DFT results

Q: What does r2SCAN+rVV10 give for a (001)-oriented TiSb₂ surface (C2/m)?
A: The E_vac − EF is 5.01 eV.

Task: estimate the r²SCAN result for La6O8(O2) (C2/m).
Answer: K0 105 GPa

Task: estimate the a learned potential, on a structure that the potential relaxed and DFT didn't result for PbAl₂O₄ (P1).
Answer: volume of the MLFF-optimized structure without DFT optimization 14.72 Å3/atom, energy of formation ΔEf from a machine-learned interatomic potential at the geometry optimized with that potential rather than DFT -2.734 eV atom⁻¹ and machine-learned force field energy above the hull of competing phases (MLFF-optimised geometry, not optimised by DFT) 85 meV atom⁻¹
As measured, PbAl2O4 (P1) has a volume of 14.14 Å³/atom (diffraction).

Q: What does r2SCAN+rVV10 give for Hf₄Nb₈TlSi₁₂Sb₈Te₄ (Cm)?
A: The magnetic moment per atom is 0.00 μB/atom.